Simulation summary

## In2Al3GaAs4P2 in Cm, pressure: 1 GPa
evGW@r2SCAN results
computed smallest direct gap: 1.720 eV

## titania-II, shear strain of +5.4% between the [001] and [100] directions
mBEEF results
computed smallest direct gap: 3.074 eV
experimental value: unstrained TiO2 (anatase, I41/amd): smallest direct gap = 3.5 eV

## ZrPt2Se5Te in Cm
DSH+SOC results
computed smallest direct gap: 0.771 eV

## HfZr2SiO8 in P-42m, constrained to the HfZr2TiO8 lattice
RS-DDH results
computed smallest direct gap: 5.863 eV

## NaYOsH6 in F-43m, pressure: 12 GPa
HSE06 hybrid DFT results
computed smallest direct gap: 4.388 eV

## InGaAl2N4 in I-42m, +2.4% equibiaxial strain in (001)
evGW0@r2SCAN results
computed smallest direct gap: 3.288 eV

## InAl3N3P in Pm, -2.25% biaxial strain in the (001) plane, other dimensions held
r2SCANh results
computed smallest direct gap: 0.817 eV

## Ba2In2O5 in P4/mmm
DFT-LDA results
computed smallest direct gap: 0.764 eV
experimental value: Ba2In2O5 (Ima2): optical gap = 2.94 eV (at an unstated temperature, by diffuse reflectance spectroscopy, on a polycrystal)

## 1T-hafnium diselenide in P-3m1, +1% uniaxial deformation along [0001], cell otherwise fixed
HSE06+D3(BJ) results
computed smallest direct gap: 2.244 eV
experimental value: unstrained HfSe2 (1T, P-3m1): smallest direct gap = 2.02 eV (reflectivity)

## Sr2ScSbO6 in I4/m, +0.8% equibiaxial strain in (110)
HSE06 hybrid DFT results
computed smallest direct gap: 5.546 eV

## Pb2Ag2SeTeF2 in P4mm
PBE0 results
computed smallest direct gap: 2.690 eV

## cubic lithium sulphide
mBEEF results
computed smallest direct gap: 5.795 eV

## Pb3CdSe2Te2 in R3m
DFT-LDA results
computed smallest direct gap: 0.476 eV

## RaP2O6 in P-31m
revPBE0 results
computed smallest direct gap: 7.302 eV

## Sc2Se3 in Pnma, +4.5% biaxial strain in the (001) plane, other dimensions held
DFT (PBEsol) results
computed smallest direct gap: 0.227 eV
experimental value: unstrained Sc2Se3 (Fddd): band gap = 2.13 eV

## Sc4Ge2Br3Cl in Cm, constrained to the Y4Ge2Br3Cl lattice
HSE06+D3(BJ) results
computed smallest direct gap: 0.885 eV

## YScIn2N4 in Pmm2, ε_[001] = -3%, uniaxial
GW (G0W0 from HSE06) results
computed smallest direct gap: 2.984 eV

## HfSnO4 in Cmmm
HSE06 hybrid DFT results
computed smallest direct gap: 4.148 eV

## nitrogen in Immm, pressure: 6 GPa
rev-vdW-DF2 results
computed smallest direct gap: 6.732 eV
experimental value: N2 (Pa-3): optical gap = 8.5 eV (film, 6 K, VUV absorption)

## CsRbCd2P2 in P4mm
DFT (PBEsol) results
computed smallest direct gap: 0.568 eV

## Li2Ba2ZrS5 in C2/m
r2SCAN meta-GGA results
computed smallest direct gap: 1.649 eV

## Sc2ZnGeO6 in R3, shear strain of +5.4% between the [11-20] and [1-100] directions
HSE06 hybrid DFT results
computed smallest direct gap: 5.240 eV

## CsLaTe2 in R3m, +2.4% uniaxial deformation along [11-20], cell otherwise fixed
HSE06 hybrid DFT results
computed smallest direct gap: 2.884 eV
E(ε) − E(0): 3.253 meV per atom
uniaxial stress (tension positive): 0.978 GPa

## kesterite copper cadmium germanium sulfide in I-4
HSE06 hybrid DFT results
computed smallest direct gap: 1.756 eV
reciprocal of the direction-averaged inverse hole effective mass: 0.435 m_0
experimental value: Cu2CdGeS4 (orthorhombic wurtzite-like, Pmn21): band gap = 2.05 eV (quoted from earlier experiment)

## rubidium dibromoiodide in P63/mmc
HSE06 hybrid DFT results
computed smallest direct gap: 3.064 eV
reciprocal of the direction-averaged inverse hole effective mass: 2.130 m_0
elastic stiffness coefficient c11: 7.74 GPa
elastic stiffness coefficient c12: 4.96 GPa
elastic stiffness coefficient c13: 6.48 GPa
elastic stiffness coefficient c33: 15.03 GPa

## calcite-type zinc carbonate, pressure: 4.5 GPa
DD-RSH-CAM results
computed smallest direct gap: 9.399 eV

## zirconium diselenide in P21/m
HISS results
computed smallest direct gap: 2.015 eV
experimental value: ZrSe2 (P-3m1): smallest direct gap = 1.61 eV

## pseudocubic Si3P4 in P-43m, (110)-plane biaxial strain: +1.5%, cell clamped out of plane
PBE0-1/3 results
computed smallest direct gap: 2.216 eV

## CdGa2Te2Se2 in C2
WC results
computed smallest direct gap: 0.980 eV

## cubic Cs2NaAlF6 in Fm-3m, +2% biaxial strain in the (001) plane, other dimensions held
HSE06 hybrid DFT results
computed smallest direct gap: 8.720 eV
E(ε) − E(0): 3.040 meV per atom
average in-plane stress (σ_xx + σ_yy)/2 (tensile > 0): 1.398 GPa

## B3N2As in I-4m2
DFT-LDA results
computed smallest direct gap: 1.044 eV

## MoSTe in Cm, ε_[010] = +1.5%, uniaxial
HSE06+D3(BJ) results
computed smallest direct gap: 1.633 eV
E(ε) − E(0): 2.521 meV per atom
uniaxial stress (tension positive): 2.660 GPa